{"formula": "TlInAl2Po4", "sg": "No. 97", "xc": "r2SCAN", "V/N [Å^3/atom]": 33.6}
{"formula": "Zr6NO2", "sg": "No. 58", "case": "(001) facet, film thickness 4.9 Å", "xc": "r2SCAN", "nearest-neighbor distance averaged over all atoms [Å]": 2.142, "slab thickness between the outermost nuclei [Å]": 3.129, "minimum interatomic distance [Å]": 2.092}
{"formula": "zinc-blende InP", "case": "Er substituting for In, 1 in 16", "xc": "HISS", "remark": "doubtful", "calculated largest spacing between adjacent energy levels near the Fermi level [eV]": 2.036, "observed": "undoped InP (F-43m): band gap 1.42 eV (Varshni fit to 0 K)"}
{"formula": "SrIrZn2", "sg": "R-3m", "case": "(11-20) surface, 4.3 Å film", "xc": "PBEsol", "N(E) within ~0.2 eV of E_F [states/eV per atom]": 0.428}
{"formula": "Sr2Pd3CuZn4", "sg": "No. 115", "case": "gold substituting for zinc (Au(Zn)) (site 3 of 3), Au doping level: 12.5%", "xc": "BEEF-vdW", "N(E) within ~0.4 eV of E_F [states/eV per atom]": 0.390}
{"formula": "Cu3PSe4", "sg": "No. 215", "case": "neutral selenium vacancy (V(Se)), vs. pure elements, 32 atoms/cell", "xc": "PBEsol", "formation energy [eV]": 1.39}
{"formula": "MgNiSi", "sg": "P4/nmm", "xc": "r2SCAN", "lattice parameter a [Å]": 3.861, "lattice parameter c [Å]": 5.990}
{"formula": "Zr3O", "sg": "P6322", "case": "Mo substituting for Zr, 1 in 18", "xc": "r2SCAN", "ΔE_sub [eV]": 1.66}
{"formula": "PtAgCu5Al", "sg": "No. 160", "case": "magnesium substituting for silver (Mg(Ag)), on 1 of 4 sublattice sites", "xc": "r2SCAN", "ΔE_sub [eV]": -1.13}
{"formula": "LaRhNiSnAs", "sg": "P4/nmm", "case": "(100) surface, 8.6 Å film", "xc": "LDA", "N(E) within ~0.2 eV of E_F [states/eV per atom]": 0.770}
{"formula": "K4AgCl5", "sg": "I4", "case": "(110) surface, 13.5 Å film", "xc": "LDA", "IP [eV]": 4.76}
{"formula": "Ti3Al", "sg": "No. 194", "case": "rhenium substituting for aluminum (Re(Al)), on 1 of 6 sublattice sites", "xc": "r2SCAN+SOC", "calculated E_LUMO − E_HOMO [eV]": 0.000}